Computed values

formula & symmetry & case & functional & result & experimental value \\
\hline
cubic Os2TaAl & #225 & - & r2SCAN & shear modulus 163 GPa; elastic modulus (E) 412 GPa & - \\
tetragonal strontium nickel molybdate & - & - & r2SCAN & V/N 12 Å³ per atom & volume = 12.16 Å³/atom (diffraction) \\
tetragonal ordered Mg0.4Cd0.6Te0.2S0.8 & #119 & - & AMSET (on r2SCAN's bands) & μ_n (photodiode) 189.7 cm²/Vs; photodiode hole mobility μ_h 23.4 cm²/Vs & - \\
tetragonal Rh2ZnH2 & #139 & - & r2SCAN & formation energy per atom -0.2 eV per atom & - \\
Ba3Au4Sn4 & Immm & (114) surface & PBEsol & workfunction 3.5 eV & - \\
monoclinic LaBiO4 & #15 & - & phonons at Γ and the response to a field (r2SCAN) & static relative permittivity supplied to AMSET 17.4; effective polar optical phonon energy ħω_po 53 meV & - \\
tetragonal tristrontium aluminate & #139 & - & HSE06 & ε(0) 13 & - \\
ilmenite-type sodium metabismuthate & - & - & phonons at Γ and the response to a field (r2SCAN+rVV10) & static relative permittivity supplied to AMSET 9.4; effective polar optical phonon energy ħω_po 54 meV & - \\
trigonal TaGeSi & #153 & - & linear response in r2SCAN & e-ph coupling parameter λ from the r²SCAN meta-GGA 0.67 & - \\
LaMnPN & P4/nmm & - & r2SCAN & formation energy per atom -1.2 eV per atom & - \\
orthorhombic Cu3AsSe2S2 & #31 & - & r2SCAN & formation energy per atom -0.2 eV per atom & - \\
RbNaO & P4/nmm & - & r2SCAN+rVV10 & shear modulus 20 GPa; elastic modulus (E) 51 GPa & - \\